Simulation summary

mBEEF predicts that a slab cut parallel to the (110) plane of La3AuZn2 (~8 Å thick) has a work function Φ of 3.10 eV.

DFT (r2SCAN) gives the In3AlN4(11-20) surface (R-3m) (4.8 Å slab) an average nearest-neighbor distance of 2.167 angstrom, a height difference between the highest and lowest nuclei in the film of 3.327 angstrom and a shortest nearest-neighbor distance of 1.962 angstrom.

PBEsol+SOC predicts that Gd2O2Te (gadolinium oxytelluride) (I4/mmm) has a total magnetic moment per atom of 2.78 μB/atom.

DFT (r2SCAN) predicts that the Fe3Ga2(10-11) surface (R-3m) (8.3 Å slab) has a density of states within about 0.2 eV of the Fermi energy of 0.577 states/eV per atom, a spin polarization around the Fermi energy of -25.90 % and a largest on-site spin moment of 2.902 μ_B.

DFT (LDA) gives the Ru2Rh(10-11) surface (P-3m1) (9.2 Å slab) (remark: doubtful: it includes the strain energy of another functional's geometry) a γ_surf of 3.52 J/m2.

r2SCAN+SOC gives the Pt4Pd3(010) surface (Immm) (7.8 Å slab) a density of states within about 0.2 eV of the Fermi energy of 1.591 states/eV per atom.

WC gives the neutral point defect Vac(In) (site 5 of 5) in Sr3ScIn12 (P4/mmm) (supercell of 32 atoms) a density of states within about 0.4 eV of the Fermi energy of 0.545 states/eV per atom.

DFT (r2SCAN) gives the (100) surface of ZrNbGa (I4/mmm) (7.6 Å film) a work function Φ of 3.67 eV.

hybrid DFT (HSE06) gives Na2Ga2GeS6 (Fdd2) a calculated maximum gap around the Fermi energy of 3.865 eV and a calculated highest occupied to lowest unoccupied eigenvalue gap of 3.865 eV. Experimentally, Na2Ga2GeS6 (Fdd2) has a band gap of 3.1 eV.

BLYP gives the (110) surface of Zr2Ti2CrN5 (I4/mmm) (4.4 Å film) (remark: doubtful) a density of states within about 0.2 eV of the Fermi energy of 0.422 states/eV per atom.

hybrid DFT (HSE06) predicts that the point defect Y(Ba) in BaCoSi2 (Pmmn) (site fraction 1/8) (remark: doubtful: it includes the strain energy of another functional's geometry) has a substitution energy of -0.52 eV.

TM predicts that the neutral point defect O(i) in VTiTaC3 (P3m1) (24-atom cell, chemical potentials of the pure elements) (remark: doubtful: it includes the strain energy of another functional's geometry) has a defect formation enthalpy ΔH_f of 2.69 eV.

vdW-DF3-opt2 gives Y4Zn4AlPb (P4/m) (remark: doubtful) a density of states within about 0.4 eV of the Fermi energy of 0.685 states/eV per atom.

hybrid DFT (HSE06) predicts that SnSiGe2Se8 (C2) has a bulk modulus K of 17 GPa.

rev-vdW-DF2 predicts that the Ti2Zn5Si(100) surface (Pbam) (10.9 Å slab) has a density of states within about 0.2 eV of the Fermi energy of 0.626 states/eV per atom.

HISS gives the In8Sn3(110) surface (C2/m) (13.0 Å slab) a work function Φ of 4.05 eV.